Calculated properties

Crystal  Space group  System  Theory  Average volume per atom [Å^3/atom]  measured
B2 RuGa  -  -  r2SCAN  13  volume = 13.64 Å³/atom (diffraction)
Al6 Cu5 Rh1  Pmmm  -  PBEsol  13  -
MgIn2S4  Fd-3m  -  PBEsol  22  volume = 21.80 Å³/atom (diffraction)
Ir1 Mg3  P6₃/mmc  +3% equibiaxial strain in (0001)  PBEsol  19  unstrained Ir1 Mg3 (P63/mmc): volume = 18.43 Å³/atom (diffraction)
CdZn2Te3  P63mc  -  MACE-MPA-0 (machine-learned potential)  32  -
C3 Si1  P4̄m2  -  Tersoff (force field)  9  -
Ga1 Ge2 Sb1 Te5  P3m1  -  rev-vdW-DF2  28  -
Al2 Fe1 La3 O9  P4/mmm  -1.5% [001] uniaxial strain  PBE  11  -